PBEsol run on rhombohedral Cd2HfSnO6 [R3, rhombohedral], -1.5% (0001) biaxial strain finished: volume = 12.4 Å³/atom
r²SCAN+D3(BJ) run on diamond-cubic Ge, 1 GPa finished: volume = 22.3 Å³/atom [lab value: Ge (Fd-3m) at ambient pressure: volume = 22.63 Å³/atom (298 K, diffraction)]
r²SCAN run on orthorhombic Al2BiSbO8 [Immm, orthorhombic] finished: volume = 10.7 Å³/atom
r²SCAN run on Hf2In2N [R-3m], at 8 GPa finished: volume = 17.6 Å³/atom
rVV10 run on trigonal ordered In0.5Ga0.5Se [P3m1, trigonal] finished: volume = 28.1 Å³/atom
r²SCAN run on KAgO2 [C2/m] finished: volume = 16.3 Å³/atom
PBEsol run on Rb4HClBr2 [P2/m], -1% uniaxial strain along [001] finished: volume = 35.6 Å³/atom
r²SCAN run on monoclinic Bi2Te2O7 [C2/m, monoclinic], -1% uniaxial strain parallel to [100] finished: volume = 16.9 Å³/atom
BEEF-vdW run on SnPbCdO2Cl2 [Cm] finished: volume = 23.7 Å³/atom
SCAN run on zinc-blende AlAs [F-43m, cubic], 3 GPa finished: volume = 22.0 Å³/atom [lab value: AlAs (F-43m) at ambient pressure: volume = 22.67 Å³/atom (diffraction)]
r²SCAN run on orthorhombic MgZn2O3 [Immm, orthorhombic] finished: volume = 9.6 Å³/atom
r²SCAN+SOC run on tetragonal CaZnIn [I4/mmm, tetragonal] finished: volume = 24.9 Å³/atom